Crystal; Space group; Case; Functional; Remark; Result; experiment
HfSiO₄ (hafnium orthosilicate); P2₁/m; -; PBE; without LO-TO splitting; ω_max(Γ) 996 cm^-1; HfSiO4 (I41/amd): highest zone-centre phonon 1022 cm⁻¹ (powder, Raman spectroscopy)
ThCu₂Sn₂; P4/nmm; -1% equibiaxial strain in (001); PBEsol; -; "mean density of states in a window of roughly ±0.2 eV centred on EF 0.270 states/eV per atom; energy relative to the unstrained structure 1.495 meV per atom; mean in-plane stress (negative in compression) -1.359 GPa"; -
Ge₂SbAlTe₅; P3m1; external pressure of 3 GPa; rVV10; -; calculated energy band gap 0.0 eV; -
TiPdSi4; R-3m; -; PET-OMat-S (machine-learned potential); -; "G_VRH 51.25 GPa; Young's modulus (Voigt–Reuss–Hill average) 133.8 GPa; C11 160.0 GPa; C12 85.83 GPa; C13 79.01 GPa; C33 232.9 GPa"; -
SnSi₄C₅; R3m; -; PBE; -; "C13 55.74 GPa; C33 471.9 GPa; C44 125.3 GPa"; -
Cu₆GaBi; P6̄m2; +0.5% equibiaxial strain in (0001); PET-OMat-S (machine-learned potential); -; "energy relative to the unstrained structure 0.202 meV per atom; mean in-plane stress (negative in compression) 0.459 GPa"; -
ZrSiC₂; P3m1; -; revPBE; doubtful; effective mass of electrons 0.74 m_e; -
TaSi5C3Ge3; Cm; -; r2SCAN; -; ΔHf 0.2 eV per atom; -
SnSi₃O₈; P3; -; CHGNet 0.3.0 (machine-learned potential); -; mean atomic volume 18 Å³ per atom; -
Ge₂PBr; -; 2D sheet, isotropic in-plane strain of +2%; MACE-MPA-0 (machine-learned potential); -; lowest Γ-point phonon frequency excluding acoustic modes (imaginary reported as negative) -49.63 cm^-1; -
BiNbO₄ (bismuth niobate); I4̄m2; -; r2SCAN; -; calculated energy band gap 1.1 eV; BiNbO4 (phase not stated): band gap 3.5 eV
MgZrRuSn; F4̄3m; -; PBEsol; -; "mass density 7.684 g/cm^3; mean nearest-neighbour (NN) spacing 2.866 Å; unit-cell parameter a 6.618 Å; Sn-site bond length averaged over the 8 nearest neighbours 2.866 Å"; -
SmMn₂Si₂; I4/mmm; (001) in-plane biaxial strain of -3%, no out-of-plane cell relaxation; r2SCAN; -; net magnetic moment μ 1.9 μB per atom; -
Ru₉Rh; P6̄m2; -; PET-OMat-S (machine-learned potential); -; bulk modulus B 289 GPa; -
Ge₂SbGaTe₅; P3m1; -; LDA; doubtful: it includes the strain energy of another functional's geometry; ΔHf -0.1 eV per atom; -
WMoSe₄; P6̄m2; -; rev-vdW-DF2; -; ΔHf -0.6 eV per atom; -
RbMoIn2F6; Fm-3m; -; r2SCAN; -; mean atomic volume 20 Å³ per atom; -
LaScTa₂S₈; Cm; -; vdW-DF; -; calculated min. direct gap 1.001 eV; -
In₂GaPAs₂; Cm; -; PBEsol; -; ΔHf -0.2 eV per atom; -
SnP₃ (tin triphosphide); R3̄m; under uniaxial strain of +4.5% in the [0001] direction; PBE; -; "mean density of states in a window of roughly ±0.2 eV centred on EF 0.229 states/eV per atom; energy relative to the unstrained structure 4.072 meV per atom; uniaxial normal stress (compression negative) 1.199 GPa"; -
LaBiAl2O6; P4/nbm; -; RPBE; doubtful: it includes the strain energy of another functional's geometry; energy relative to the ordered I4̄2m structure 3.859 meV per atom; -
CdS (cadmium(II) sulfide); P6₃mc; -; rev-vdW-DF2; -; ΔHf -0.7 eV per atom; CdS (ZnS type): formation enthalpy -162 kJ/mol
Mn2Al2PbSi; P4mm; spins alternating (100) planes; LDA; -; "mass density 7.154 g/cm^3; mean nearest-neighbour (NN) spacing 2.453 Å"; -
Al₄PBi₂Sb; P3m1; -; SevenNet-0 (machine-learned potential); -; bulk modulus B 47 GPa; -